DFT results

According to LDA, Al5GaP3Sb3 (Cm) (+1% uniaxial strain along [010]) has a cell volume per atom of 24.3 Å³ per atom.

According to PET-OMAD-S (machine-learned potential), Ge2Si2TaTi (F222) has a cell volume per atom of 14.8 Å³ per atom.

According to PBE, NTi has a cell volume per atom of 9.6 Å³ per atom. In the lab, it shows a volume of 9.51 Å³/atom (diffraction).

At the PET-MAD-S 1.6 (machine-learned potential) level, CHf3Mo3N5 (P2/m) shows a cell volume per atom of 11.0 Å³ per atom.

According to PET-OMAD-S (machine-learned potential), ordered Mg0.2Cd0.8Se (I-4m2) (+2% uniaxial strain along [110]) has a cell volume per atom of 27.8 Å³ per atom.

At the PBE+D3(BJ) level, HfSnS4 (P-3m1) shows a cell volume per atom of 22.1 Å³ per atom.

According to PBE, Ni3PtSi2Sn2 (Pm) has a cell volume per atom of 15.5 Å³ per atom.

According to PBE+D3(BJ), PtSSe (C2/m) (+1.5% biaxial strain in the (010) plane) has a cell volume per atom of 19.2 Å³ per atom.

According to PET-OMat-S (machine-learned potential), In3AlAs4 (Cm) has a cell volume per atom of 28.0 Å³ per atom.

According to Tersoff (force field), beta-CSi (-0.5% biaxial strain in the (001) plane) has a cell volume per atom of 10.3 Å³ per atom. As measured, unstrained CSi (F-43m) has a volume of 10.35 Å³/atom (diffraction).

According to PBE, Cd3HgS3Se (P3m1) has a cell volume per atom of 27.3 Å³ per atom.

At the PET-MAD-S 1.6 (machine-learned potential) level, Cs2CdPbBr6 (P4/mmm) (+1.5% biaxial strain in the (100) plane) shows a cell volume per atom of 39.0 Å³ per atom.